Computed values

TlWOI$_{2}$Br$_{2}$ [C2/m, #12] was studied in DFT-LDA, where its ΔE$_{f}$ equals -1.34 eV atom⁻¹.
Ni$_{10}$PtFe [C2/m, #12] (-1.6% uniaxial strain along [010]) was studied in HSE, where its computed bandgap equals 0.00 eV.
ordered SnS$_{0.25}$Se$_{0.25}$Te$_{0.5}$ [Pmm2, #25] was studied in PET-MAD-S 1.6 (machine-learned potential) (remark: without LO-TO splitting), where its maximum zone-center phonon frequency (no LO-TO splitting) equals 183 cm^-1.
PbTl$_{2}$HgCl$_{4}$ [C2/m, #12] (-1% biaxial strain in the (100) plane) was studied in GGA-PBEsol, where its frequency of the lowest Γ-point optical mode (negative values denote imaginary frequencies) equals 17.52 cm^-1, its one-third of the trace of the high-frequency dielectric tensor equals 5.482 and its n$_{avg}$ (long-wavelength limit, mean over directions) equals 2.341.
When unstrained GaAgSe2 (I-42d) is measured, the volume is 24.42 Å³/atom (diffraction). Within MS0, GaAgSe$_{2}$ [P-4m2, #115] (+2.4% uniaxial strain along [110]) is found to have a mean atomic volume of 24.9 Å3/atom.
Within r²SCAN, H$_{4}$SnNI$_{3}$ [R3, #146] (on the lattice of H4SnNBr3) is found to have a computed bandgap of 0.68 eV.
Within GGA-PBEsol, periclase (MgO) (+1.6% uniaxial strain along [110]) is found to have a frequency of the lowest Γ-point optical mode (negative values denote imaginary frequencies) of 363.7 cm^-1.
Within MACE-MPA-0 (machine-learned potential), CuAgLa$_{2}$Si$_{2}$ [P-6m2, #187] is found to have a bulk modulus B$_{0}$ of 66 GPa.